| Formula | Symmetry | System | measured | Theory | Calculated lowest direct bandgap [eV] |
|---|---|---|---|---|---|
| InAlSb2 | R3m | - | - | DFT (r2SCAN) | 0.857 |
| ZnO | F-43m | - | band gap = 3.27 eV (zinc blende) | hybrid DFT (HSE06) | 2.291 |
| Mg2SiO4 | P-3m1 | started as P-3m1 | Mg2SiO4 (forsterite, Pnma): optical gap = 7.5 eV (single crystal, onset of absorption, possibly excitonic, band gap may be higher, optical transmission) | HSE06@PBE | 6.709 |
| Se | P3121 | under uniaxial strain of +1% in the [11-20] direction | unstrained Se (P3221): smallest direct gap = 1.95 eV (at an unstated temperature) | DFT (LDA) | 0.279 |
| ZrOS | P3m1 | - | - | vdW-DF | 2.079 |
| ordered Zr0.5Ti0.5S2 | P-4m2 | P = 4 GPa | - | HSE06+D3(BJ) | 1.138 |
| ordered W0.5Mo0.5O3 | Pmn21 | -1% (010) biaxial strain | - | HSE06@PBE | 3.626 |
| CuPt-ordered In0.5Ga0.5As | - | - | In0.5Ga0.5As (alloy, F-43m): band gap = 0.72 eV (polycrystal, 300 K, direct, n = 5e16 to 2.5e18 cm-3, photoconductivity) | PBE0 | 1.094 |